DFT results

- ThCI [C2/m]: r²SCAN+rVV10 heat of formation -1.03 eV/atom
- YFe2Al10 [Cmcm]: r2SCAN volume 15.3 Å³ per atom
- vacancy-ordered double perovskite Cs2SnBr6 [Fm-3m]: r²SCAN+rVV10 low-frequency dielectric constant 5.7
- RbHf2Se6 [Immm]: r²SCAN+rVV10 volume 25.2 Å³ per atom
- Ba2YNbO6 [Fm-3m]: r²SCAN+rVV10 volume 15.0 Å³ per atom; vs experimental value: volume 14.99 Å³/atom (diffraction)
- Cs2HgF4 [I4/mmm]: HSE06 computed smallest valence-to-conduction band separation at the same k-point 5.26 eV
- BaTi(AsO4)2 [C2/m]: r2SCAN heat of formation -2.29 eV/atom
- SiF2 [C2/m]: r²SCAN+rVV10 net magnetic moment μ 0.00 μ_B/atom
- Rb2LiAlF6 [P4/mmm]: r2SCAN volume 13.7 Å³ per atom
- Li2Pd [I4/mmm]: PBEsol computed electronic band gap 0.00 eV
- XeCl2 [P2/c]: r²SCAN+D3 net magnetic moment μ 0.00 μ_B/atom
- SrPd2H3 [I4/mmm]: r2SCAN signed distance to the hull of all other phases (positive above) 27 meV/atom, total density of states (TDOS) at E_F 0.11 per eV per atom
- LuAuGe [P6_3mc]: r2SCAN heat of formation -0.82 eV/atom
- AuC4N3 [P2_1/m]: r²SCAN, of the electrons alone refractive index anisotropy (Δn) 0.612, index of refraction 1.905
- Y2PtAu [Fm-3m]: PBE ρ_calc 10.57 g/cm³, signed distance to the hull of all other phases (positive above) 58 meV/atom, cohesive energy 5.27 eV/atom, total density of states (TDOS) at E_F 0.70 per eV per atom
- Na2Ni3As3 [P-6m2]: r²SCAN+rVV10 transport spin polarisation P_t (negative for minority spin) 0.0 %, root mean square Fermi velocity 3.71 10⁵ m/s, min. plasma freq. over all directions 1.55 eV, electron mean free path–resistivity product λρ_0 18.6 10⁻¹⁶ Ω m², ρ × λ (best axis) 7.9 10⁻¹⁶ Ω m², ρ × λ (worst-case axis) 57.2 10⁻¹⁶ Ω m²
- hexagonal GaTe: HSE06 computed smallest valence-to-conduction band separation at the same k-point 1.49 eV; vs experimental value: GaTe (P63/mmc): smallest direct gap 1.45 eV (film, optical transmission)
- Rb3Cd2Cl7 [I4/mmm]: r²SCAN+rVV10 low-frequency dielectric constant 9.5
- YMg2InTe4 [R3m]: r²SCAN+rVV10 volume 33.9 Å³ per atom
- In2AlAsTe3 [Pm]: PBE heat of formation -0.33 eV/atom
- In3Te4I [Cm]: r²SCAN+rVV10 DOS effective mass of electrons m_de 0.27 m_e, effective electron mass m_n* in the direction of lowest mass 0.17 m_e, largest principal value of the conduction-band effective mass tensor 0.40 m_e, vertical energy gap from the conduction band edge to the next band up 1.09 eV, m*_DOS,h 1.79 m_e, smallest principal effective mass of holes 0.30 m_e
- tetradymite (Bi2Te2S): HSE06 computed electronic band gap 0.84 eV; vs experimental value: band gap 0.22 eV (polycrystal, from the Seebeck coefficient against temperature)
- NaAgSnO3 [C2/m], temperature: 300: Boltzmann equation in PET-MAD, on a structure that the potential relaxed and DFT didn't Tr(κ_L)/3 at 300 K (BTE, ML interatomic potential) 2.19 W/(m·K), lattice contribution to the thermal conductivity at 300 K, maximum over all directions (Boltzmann transport, machine-learnt potential) 2.95 W/(m·K), phonon thermal conductivity κ_ph in the direction where it is lowest, from the Boltzmann equation with an ML potential at 300 K 1.65 W/(m·K), ratio of largest to smallest principal lattice thermal conductivity at 300 K from the phonon Boltzmann equation with a machine-learnt potential 1.79, κ_L,avg (300 K, isotopically pure, BTE, MLIP) 2.20 W/(m·K), average phonon broadening relative to mode frequency at 300 K from the BTE with a machine-learning force field 4.2 %
- K2ReH9 [P-62m]: r²SCAN, of the electrons alone, at long wavelengths index of refraction 1.640, refractive index anisotropy (Δn) 0.003